PbBi2Nb2O9 (I4/mmm): theory against experiment

Lattice constant a: calculated: PBE+D3(BJ) 3.925 Å | experiment: 3.887 Å (diffraction)
Volume: calculated: HSE06 13.44 Å³/atom; r2SCAN 13.52 Å³/atom; r2SCAN+rVV10 13.35 Å³/atom; MACE-MPA-0+D3(BJ) (machine-learned potential) 13.82 Å³/atom; PBE+D3(BJ) 13.58 Å³/atom; PET-OMAD-S+D3(BJ) (machine-learned potential) 13.06 Å³/atom | experiment: 13.78 Å³/atom (diffraction)
Lattice constant c: calculated: PBE+D3(BJ) 24.68 Å | experiment: 25.53 Å (diffraction)